Formula	Symmetry	Case	Functional	Volume [Å3/atom]	experimental value
cubic KSrZrNbO6	F-43m, No. 216	-	DFT-PBEsol	13.4	-
LaAuAl3	I4mm	at 3 GPa	r2SCAN+rVV10	20.0	-
monoclinic HfZr2TiO8	Pm, No. 6	biaxially strained by -2.4% in the (001) plane	DFT-PBEsol	10.8	-
TaNbC	P-3m1	-0.75% biaxial strain in the (11-20) plane	DFT (LDA)	13.3	-
orthorhombic WNbO4	Cmmm, No. 65	-	DFT-PBE	11.7	-
orthorhombic BiPO4	Cmmm, No. 65	-	PET-OMAD-S (machine-learned potential)	11.6	BiPO4 (P21/m): volume 13.44 Å³/atom (diffraction)
brookite TiO2	Pbca, No. 61	biaxially strained by -3% in the (001) plane	DFT-PBE	10.7	unstrained TiO2 (Pbca): volume 10.72 Å³/atom (diffraction)
tetragonal Rb5Cl4I	P4/mmm, No. 123	-	PET-OMAD-S (machine-learned potential)	36.6	-
SbInNi2O6	R3	+1% biaxial strain in the (0001) plane	DFT-PBEsol	11.0	-
ZnAl6SnN8	Pm	-4.5% uniaxial strain along [010]	DFT-PBE	11.1	-
monoclinic GeSi2N4	P21/m, No. 11	ε_[010] = +0.8%, uniaxial	DFT-PBEsol	11.1	-
cubic HfNiGe	F-43m, No. 216	biaxially strained by +1% in the (001) plane	MACE-MPA-0+D3(BJ) (machine-learned potential)	16.5	-
orthorhombic BaSrZr2O6	Cmcm, No. 63	-	rigid-ion Morse (force field)	14.5	-
orthorhombic WMoN2	Pmma, No. 51	ε_[010] = +2%, uniaxial	DFT-PBE	10.3	-
orthorhombic Y3ReB7	Cmcm, No. 63	-	CHGNet 0.3.0 (machine-learned potential)	11.9	volume 11.86 Å³/atom (diffraction)
trigonal Co2Pd	P-3m1, No. 164	biaxially strained by -1% in the (0001) plane	MACE-MPA-0 (machine-learned potential)	12.5	-